| Formula | Symmetry | System | measured | Method | Remark | Result |
|---|---|---|---|---|---|---|
| NiPb2Sr | Cmcm, no. 63 | at 3 GPa | - | r2SCAN | - | volume per atom 25.4 A^3/atom |
| Co2In3MnS8 | R-3m | - | - | PBEsol | - | reflectance R at λ = 589 nm 31.78 %; n(589 nm) 2.790; optical constant k at λ = 589 nm 1.412; n(193 nm) 2.047; optical constant k at λ = 193 nm 1.756 |
| NaO4U | R-3m, no. 166 | - | - | PBEsol | - | mean density of states in a window of roughly ±0.2 eV centred on EF 0.388 states/eV per atom |
| Ba2GeS3 | C2/c, no. 15 | - | - | HSE06 | doubtful | n(193 nm) 1.701 |
| AgAu2Fe4 | Cmmm, no. 65 | - | - | PET-OMat-S (machine-learned potential) | without LO-TO splitting | highest Γ-point phonon frequency 233 cm⁻¹ |
| Cr2Si2Y | I4/mmm, no. 139 | biaxially strained by +2% in the (001) plane | - | HSE06 | - | magnetic moment 0.00 μB per atom |
| CoNiPd4Sn2 | Pmmm, no. 47 | - | - | PBEsol | without LO-TO splitting | highest Γ-point phonon frequency 230 cm⁻¹ |
| monoclinic barium bismuthate | C2/m, no. 12 | biaxially strained by +3% in the (001) plane | - | r2SCAN | - | computed bandgap energy 0.23 eV |
| niobium pentoxide | C2/m, no. 12 | - | Nb2O5 (phase not stated): density = 4.5 g/cm³ | HSE06 | - | a-axis lattice constant 8.447 Å; length of lattice vector b 6.668 Å; unit cell dimension c 5.717 Å; theoretical density 3.573 g/cm³; average nearest-neighbour interatomic distance 1.843 Å; β (conventional cell) 129.9 ° |
| NbZn2Tl | P4/mmm | - | - | PET-MAD-S 1.6 (machine-learned potential) | - | ΔEf 0.04 eV per atom |
| 1T-niobium diselenide | - | +2.4% strain applied along the [1-100] axis | - | HSE06+D3(BJ) | - | mean density of states in a window of roughly ±0.2 eV centred on EF 0.531 states/eV per atom; mean Fermi speed 5.209 10⁵ m/s |
| FePd2Au | P4/mmm | spins parallel | - | r2SCAN | - | magnetic moment 0.99 μB per atom |
| CNRb | R3m, no. 160 | - | - | PBEsol | - | hole conductivity effective mass (directional harmonic mean) 2.419 m₀ |
| magnesium hexafluorostannate | P312, no. 149 | - | - | WC | - | volume per atom 12.7 A^3/atom |
| MgNa2S4Sn | I-4, no. 82 | using the MgNa2SnSe4 cell parameters | - | r2SCAN | - | elastic Debye temperature θD 239.1 K |
| CrF6Pb | R-3m, no. 166 | - | - | r2SCAN | - | theoretical density 6.077 g/cm³; average nearest-neighbour interatomic distance 1.937 Å; a-axis lattice constant 7.156 Å; unit cell dimension c 6.898 Å; average distance from the Cr site to its 6 nearest neighbors 1.832 Å |
| Mg5Se4SnTe2 | P3m1, no. 156 | - | - | PBEsol | - | theoretical density 3.734 g/cm³; average nearest-neighbour interatomic distance 2.636 Å; a-axis lattice constant 4.379 Å; unit cell dimension c 21.73 Å; average distance from the Sn site to its 4 nearest neighbors 2.934 Å |
| S4Sc5Se | Immm, no. 71 | -0.5% strain applied along the [100] axis | - | HSE06 | - | computed bandgap energy 0.00 eV |
| Al2Ga2P3Sb | Cm, no. 8 | - | - | PBEsol | - | ΔEf -0.36 eV per atom |
| P4SSc6Se | C2, no. 5 | - | - | WC | doubtful: it includes the strain energy of another functional's geometry | ΔEf -1.77 eV per atom |
| In5P2Sb3 | Imm2, no. 44 | - | - | AM05 | doubtful: it includes the strain energy of another functional's geometry | ΔEf -0.11 eV per atom |
| C34H42N6NiS4 | P-1, no. 2 | at 1.5 GPa | C34H42N6NiS4 (P-1) at ambient pressure: volume = 10.96 Å³/atom (296 K, diffraction) | rVV10 | doubtful: the cell isn't fully relaxed | volume per atom 9.0 A^3/atom |
| Ge3Si4Sn | Pmm2, no. 25 | biaxially strained by +1.5% in the (010) plane | - | r2SCAN | - | a-axis lattice constant 4.062 Å; length of lattice vector b 7.967 Å; unit cell dimension c 5.740 Å; theoretical density 4.014 g/cm³; average nearest-neighbour interatomic distance 2.437 Å; shortest Sn nearest-neighbour distance 2.570 Å |
| MgV2P2O10 | C2/m | +1% uniaxial strain along [010] | - | PBEsol | - | volume per atom 11.8 A^3/atom |